[HLE17] TaLuN2O (#26): hole mass (harmonic mean over directions) = 0.739 m_e
[HISS+SOC] In3GaAs3Sb (Pm), +0.75% uniaxial strain along [001]: volume = 28 Å³ per atom
[GGA-PBEsol] MgP4O8 (#2): lowest optical phonon at the zone centre (negative if imaginary) = -412.9 cm⁻¹
[r²SCAN] gallium antimonide (#166), -1% uniaxial strain along [0001]: computed smallest direct gap = 0.445 eV; vs measured: unstrained GaSb (zinc blende, F-43m): band gap = 0.73 eV (300 K, direct)
[PET-MAD-S 1.6 (machine-learned potential)] InAlAg2 (#160) (remark: without LO-TO splitting): highest zone-center phonon = 252 cm⁻¹
[DFT-LDA] rutile germanium dioxide, +2% biaxial strain in the (110) plane, other dimensions held: computed band gap = 0.7 eV; vs measured: unstrained GeO2 (rutile, P42/mnm): band gap = 4.68 eV (10 K, optical absorption)
[HISS+SOC] ZnAuHf4N2 (#187) (remark: doubtful: the k-mesh, or the interpolation on it, may be too coarse): density of states within about 0.2 eV of the Fermi level = 0.301 states/eV per atom
[PET-OMat-S (machine-learned potential)] CrAu5 (C2/m) (remark: not the ground state): volume = 17 Å³ per atom
[optB88-vdW] PtSrBaI (#11) (remark: doubtful: it includes the strain energy of another functional's geometry): formation energy = -1.3 eV per atom
[HSE] Na3Nb2BiO9 (P-3m1): computed smallest direct gap = 3.629 eV
[r2SCAN+D3(BJ)-ATM+SOC] ZrTa3Si4Te4 (I4mm): density of states within about 0.4 eV of the Fermi level = 0.351 states/eV per atom
[TPSS] AlMoPt6 (P4/mmm): density of states within about 0.2 eV of the Fermi level = 0.789 states/eV per atom
[GGA-PBEsol] Pd5AgS (P4/mmm) (remark: without LO-TO splitting): highest zone-center phonon = 281 cm⁻¹
[HSE03] B2 CoAl (Pm-3m), +3% biaxial strain in the (111) plane, other dimensions held: computed band gap = 0.0 eV; vs measured: unstrained CoAl (Pm-3m): band gap = 0 eV (metallic, no gap)
[HSE] La4P3Se (#139): density of states within about 0.2 eV of the Fermi level = 0.217 states/eV per atom
[r2SCAN0] TlRbCs2Cl4 (#139), -1% uniaxial strain along [001]: computed smallest direct gap = 5.955 eV, energy relative to the unstrained cell = 0.555 meV/atom, uniaxial stress, positive in tension = -0.400 GPa
[LC-ωPBE] NbScS4 (#12): computed smallest direct gap = 6.488 eV
[DD-PBE0] ZnLi2GeSe4 (#121): computed band gap = 2.4 eV; vs measured: ZnLi2GeSe4 (monoclinic, Pc): band gap = 2.5 eV (approximate value)
[DFT-LDA] Cd4SeSPo2 (#82): volume = 30 Å³ per atom
[r²SCAN] Y2Mg (#123): phonon-limited resistivity at 300 K = 113 μΩ cm
[PET-OMAD-S (machine-learned potential)] Ti4IrPt3Ge4 (P-43m): shear modulus (Hill average) = 49.63 GPa, Young's modulus (Hill average) = 134.3 GPa, highest zone-centre vibration of the computed cell = 281.4 cm⁻¹, energy of mixing from TiPtGe and TiIrGe in the F-43m structure = -20.46 meV/atom, Poisson's ratio (Hill average) = 0.353, longitudinal speed of sound in a polycrystal = 4.649 km/s
[SevenNet-0 (machine-learned potential)] Zn4As2IBr (#82): formation energy = -0.4 eV per atom
[rVV10] Pt2FeMg (#123): bulk modulus = 151 GPa
[r²SCAN] Au3Rh (Pm-3m) (remark: doubtful): density of states within about 0.2 eV of the Fermi level = 0.856 states/eV per atom